First-principles data

We ran GGA-PBEsol on 6H-ZnS (#186) (-1.6% equibiaxial strain in (0001)) and found that its energy relative to the unstrained cell is 5.302 meV/atom and its mean in-plane stress, positive in tension is -2.653 GPa.
When AlIn<sub>2</sub>PAs<sub>2</sub> (#44) is calculated with GGA-PBE, the shear modulus (Hill average) is 30.96 GPa, the Young's modulus (Hill average) is 78.88 GPa and the hole mass (harmonic mean over directions) is 0.076 m_e.
We ran LDA on Ti<sub>3</sub>W<sub>3</sub>Al<sub>2</sub>C<sub>4</sub> (titanium tungsten aluminum carbide) (#164) (-2.25% equibiaxial strain in (10-10)) and found that its calculated band gap is 0.00 eV.
When the Ta-Ni compound TaNi<sub>2</sub> (#139) (+2.25% equibiaxial strain in (100)) is calculated with PBE+SOC, the density of states within about 0.2 eV of the Fermi level is 0.519 states/eV per atom and the mean Fermi velocity is 3.607 10⁵ m/s.
When PdPt<sub>3</sub>Te<sub>4</sub> (palladium platinum telluride) (#8) (+1% equibiaxial strain in (010)) is calculated with PBE+D3(BJ), the lattice constant a is 13.34 Å, the lattice constant b is 3.941 Å, the lattice constant c is 6.939 Å, the density is 11.11 g/cm³, the mean distance to the nearest neighbour is 2.606 Å and the shortest distance from Pd to its first shell of neighbours is 2.615 Å.
We ran GGA-PBE on Hf<sub>3</sub>CN<sub>2</sub> (#164) (uniaxial [0001] strain of +2%, laterally clamped) and found that its density of states within about 0.2 eV of the Fermi level is 0.265 states/eV per atom.
We ran r²SCAN on a two-dimensional crystal of GaCrS<sub>2</sub>Cl<sub>2</sub> (at the lattice parameters of CrGaS<sub>2</sub>Br<sub>2</sub>) and found that its largest spin moment on one atom is 2.995 μB.
We ran PBE+U on CsKCoF4 (P1) and found that its volume is 18.2 Å³ per atom.
We ran rigid-ion Morse (force field) on tetragonal ZrO<sub>2</sub> (+1.5% equibiaxial strain in (110)) (remark: doubtful) and found that its volume is 11.3 Å³ per atom. In experiments on unstrained ZrO2 (P42/nmc), the volume is 11.16 Å³/atom (diffraction).
We ran GGA-PBE on the Ti-W compound TiW (#59) (remark: doubtful) and found that its mean Fermi velocity is 3.045 10⁵ m/s.
When CoBaOSe (#63) is calculated with GGA-PBE, the net moment is 0.74 μB per atom.
When Ge<sub>3</sub>Si<sub>13</sub> (#8) (-1% [100] uniaxial strain) is calculated with GGA-PBE, the longest distance from Si to its first shell of neighbours is 2.424 Å and the mean transverse strain is 0.169 %.
We ran HSE on a sheet of InTe (+1% biaxial strain in its plane) and found that its calculated band gap is 1.80 eV.
When SnSi<sub>6</sub>C<sub>7</sub> (#160) (ε<sub>biax</sub> = +3% in the (0001) plane, all other strains zero) is calculated with LDA, the calculated band gap is 0.94 eV.
We ran EAM (force field) on the Co-Ni-Cu compound CoNi<sub>2</sub>Cu<sub>2</sub> (#160) (-1.5% equibiaxial strain in (0001)) and found that its volume is 11.0 Å³ per atom.
We ran HSE on SnWO<sub>5</sub> (tin tungsten oxide) (#107) and found that its calculated smallest direct gap is 3.966 eV.
We ran PET-OMat-S+D3(BJ) (machine-learned potential) on AlBNP (#187) (-2% equibiaxial strain in (0001)) and found that its energy relative to the unstrained cell is 23.18 meV/atom and its mean in-plane stress, positive in tension is -13.92 GPa.
When the Co-Pt-Pd-Ni compound CoPtPdNi (#6) (+1% equibiaxial strain in (001)) is calculated with GGA-PBEsol, the longest distance from Ni to its first shell of neighbours is 2.778 Å and the strain normal to the (001) plane is -1.207 %.
When tetragonal GeO<sub>2</sub> (+1% equibiaxial strain in (001)) is calculated with rigid-ion Morse (force field), the volume is 9.5 Å³ per atom. Experimentally, unstrained GeO2 (P42/mnm) has a volume of 9.26 Å³/atom (diffraction).
We ran r²SCAN on the Ta-Nb-Mo-Co compound TaNbMo<sub>2</sub>Co<sub>8</sub> (#156) (+2% [1-100] uniaxial strain) (remark: doubtful) and found that its net moment is 1.23 μB per atom.
We ran SevenNet-l3i5+D3(BJ) (machine-learned potential) on AlGaAsSb (#160) ([1-100], [11-20] shear strain component = +4.5%) and found that its energy relative to the unstrained cell is 4.279 meV/atom and its shear stress is 1.187 GPa.
When GeZn<sub>3</sub>O<sub>4</sub> (#156) is calculated with SevenNet-0 (machine-learned potential) (remark: without LO-TO splitting), the top optical phonon is 521 cm⁻¹.
We ran GGA-PBEsol on SiGe (#160) (+0.5% equibiaxial strain in (0001)) and found that its strain normal to the (0001) plane is -0.206 %.
We ran PBE+U on LiMn2O3F (Pnma) and found that its net moment is 1.14 μB per atom.